Crystal	Symmetry	System	experiment	Theory	Remark	V/N [Å³/atom]
orthorhombic MgCN2	Pnma	at p = 1.5 GPa	-	rMS-RPBEl	-	11
monoclinic In3Se2S2	C2/m	under biaxial strain of -4.5% in the (001) plane	-	DFT-LDA	-	22
monoclinic K6Hg3O	C2/m	at p = 1 GPa	-	DFT-LDA	-	31
cubic AuCuZnAl	F-43m	-	-	r²SCAN+rVV10	-	14
tetragonal Hf3Ru2Co	P4/mmm	-	-	SOGGA	-	16
orthorhombic PNO2F6	Cmmm	at p = 1.5 GPa	-	r²SCAN+D3(BJ)	-	11
orthorhombic Y2SeSCl2	Pmm2	-	-	rVV10	-	28
trigonal MgMn3Se3Te	P3m1	-	-	HSE06 hybrid DFT	not the ground state	28
rhombohedral HgCdSTe	R3m	-	-	r2SCAN meta-GGA	-	31
tetragonal Pb2MgSnTe4	P4mm	-	-	DFT (PBEsol)	-	31
monoclinic Sn5HgSe6	C2/m	-	-	DFT (PBEsol)	-	26
eta-AuSn4	Ccce	-3% axial strain in the [100] direction	unstrained AuSn4 (Aea2): volume 24.84 Å³/atom (diffraction)	MACE-MPA-0 (machine-learned potential)	-	26
orthorhombic La3Y3In3Mg2Al	Imm2	-	-	DFT (PBEsol)	-	27
orthorhombic CdZr3N	Pmmm	-	-	r²SCAN+rVV10	-	18
MgCdHgS3	Cm	-	-	r2SCAN meta-GGA	-	25
hexagonal TaHfInC	P-6m2	-	-	r2SCAN meta-GGA	-	16